First-principles data

In experiments on PtCu3 (Pm-3m), the formation enthalpy is -43.2 kJ/mol. DFT (r2SCAN) predicts that PtCu$_3$ (space group R-3m) has a ΔH$_f$ of -0.1 eV/atom. optPBE-vdW predicts that Zn$_5$S$_3$Se$_2$ (space group C2) has a ΔH$_f$ of -0.8 eV/atom. hybrid DFT (HSE06) predicts that MgHfAs$_2$ (space group R-3m) (remark: doubtful: it includes the strain energy of another functional's geometry) has a ΔH$_f$ of -0.9 eV/atom. DFT (r2SCAN) predicts that Sc$_6$Te$_4$S (space group C2/m) has a ΔH$_f$ of -1.3 eV/atom. DFT (r2SCAN) predicts that La$_4$YGa$_5$ (space group P4/mmm) has a ΔH$_f$ of -0.6 eV/atom. SevenNet-l3i5 (machine-learned potential) gives Sc$_4$PdIn$_3$ (space group P4/mmm) a ΔH$_f$ of -0.6 eV/atom. hybrid DFT (HSE06) gives Sn$_2$MnTe$_4$ (space group C2/m) (remark: doubtful: it includes the strain energy of another functional's geometry) a ΔH$_f$ of -0.3 eV/atom. N12 gives Ca$_3$Cu$_3$Ga$_6$SnSi$_2$ (space group C2) (remark: doubtful: it includes the strain energy of another functional's geometry) a ΔH$_f$ of -0.3 eV/atom. hybrid DFT (HSE06) gives HfTiC$_2$ (space group Pmmn) (remark: doubtful: it includes the strain energy of another functional's geometry) a ΔH$_f$ of -1.0 eV/atom. hybrid DFT (HSE06) gives Ta$_3$VCr$_2$Co$_2$ (space group I4mm) (remark: doubtful: it includes the strain energy of another functional's geometry) a ΔH$_f$ of 0.3 eV/atom. DFT (r2SCAN) predicts that Ba$_4$CuAgO$_8$ (space group Cmmm) has a ΔH$_f$ of -1.9 eV/atom. MACE-MPA-0 (machine-learned potential) gives Ti$_2$Pt$_3$ (space group Cmcm) a ΔH$_f$ of -0.9 eV/atom.